[hybrid DFT (HSE06)] K2SrBe2F8 in R-3m, B substituting for Be, 1 in 8: computed widest band gap in the vicinity of the Fermi level = 9.178 eV, computed gap between the highest occupied and lowest unoccupied levels = 0.000 eV
[r2SCAN+rVV10] MgCu2SiS4 in Pmn2_1: computed widest band gap in the vicinity of the Fermi level = 2.225 eV, computed gap between the highest occupied and lowest unoccupied levels = 2.225 eV; vs measured: band gap 3.2 eV (orthorhombic)
[evGW0@r2SCAN] RbRuCl6 in R-3m, substitutional Br impurity at the Cl site (BrCl), substituted fraction x = 1/24: computed widest band gap in the vicinity of the Fermi level = 2.934 eV, computed gap between the highest occupied and lowest unoccupied levels = 2.934 eV
[DFT (r2SCAN)] InGa5As6 in P-4m2, substitutional Si impurity at the Ga site (SiGa) (site 3 of 3), substituted fraction x = 1/20: computed widest band gap in the vicinity of the Fermi level = 0.582 eV, computed gap between the highest occupied and lowest unoccupied levels = 0.000 eV
[TPSSh] KNaTa2O6 in Fm-3m, Li substituting for Na, 1 in 4: computed widest band gap in the vicinity of the Fermi level = 3.095 eV, computed gap between the highest occupied and lowest unoccupied levels = 3.095 eV
[DFT (PBEsol)] PbCd5S3Te3 in Cm, neutral vacant S site (VS) (site 2 of 3), cell size N_atoms = 36: computed widest band gap in the vicinity of the Fermi level = 0.959 eV, computed gap between the highest occupied and lowest unoccupied levels = 0.959 eV
[hybrid DFT (HSE06)] SrV3O7 in Pmmn, substitutional Sn impurity at the vanadium site (Sn_V) (10-fold site), substituted fraction x = 1/12: computed widest band gap in the vicinity of the Fermi level = 3.623 eV, computed gap between the highest occupied and lowest unoccupied levels = 3.623 eV, total magnetic moment per cell = 11 μ_B, highest spin moment of any atom = 0.774 μ_B
[vdW-DF-cx] Rb2NaInI4 in P2/m, substitutional Te impurity at the I site (TeI) (next to 2 In, 1 Na and 3 Rb), substituted fraction x = 1/16: computed widest band gap in the vicinity of the Fermi level = 2.107 eV, computed gap between the highest occupied and lowest unoccupied levels = 0.115 eV
[HISS] Hf3ZrTiSe10, S substituting for Se (site 2 of 10) in a sheet, 1 in 20: computed widest band gap in the vicinity of the Fermi level = 1.374 eV, computed gap between the highest occupied and lowest unoccupied levels = 1.374 eV
[TASK] Cd2SnSiAs4 in I-4: computed widest band gap in the vicinity of the Fermi level = 1.034 eV, computed gap between the highest occupied and lowest unoccupied levels = 1.034 eV
[hybrid DFT (HSE06)] Cd3SSe2 in Cc: computed widest band gap in the vicinity of the Fermi level = 1.646 eV, computed gap between the highest occupied and lowest unoccupied levels = 1.646 eV
[DFT (PBEsol)] double perovskite MgLa2TiO6, substitutional Y impurity at the La site (YLa), substituted fraction x = 1/8: computed widest band gap in the vicinity of the Fermi level = 3.286 eV, computed gap between the highest occupied and lowest unoccupied levels = 3.286 eV
[hybrid DFT (HSE06)] La4Y2O9 in Cm, neutral vacant O site (VO) (site 9 of 9), cell size N_atoms = 30: computed widest band gap in the vicinity of the Fermi level = 3.425 eV, computed gap between the highest occupied and lowest unoccupied levels = 1.532 eV
[HISS] wolframite-type ScNbO4 in P2/c, Na substituting for Sc, 1 in 4 (remark: doubtful): computed widest band gap in the vicinity of the Fermi level = 3.333 eV; vs measured: undoped ScNbO4 (monoclinic wolframite-type, P2/c): band gap 4.8 eV (powder, UV-vis diffuse reflectance)
[DFT (PBEsol)] KCuS in Pnma, substitutional I impurity at the S site (IS), substituted fraction x = 1/8 (remark: doubtful: the moment doesn't fit the electron count, so bands are partly filled on this k-mesh): computed widest band gap in the vicinity of the Fermi level = 1.033 eV, computed gap between the highest occupied and lowest unoccupied levels = 0.000 eV
[BLYP] 3C-SiC in F-43m, W substituting for Si, 1 in 27 (remark: doubtful: the moment doesn't fit the electron count, so bands are partly filled on this k-mesh): computed widest band gap in the vicinity of the Fermi level = 1.428 eV, computed gap between the highest occupied and lowest unoccupied levels = 0.000 eV; vs measured: undoped SiC (β (cubic, diamond-type), F-43m): band gap 2.2 eV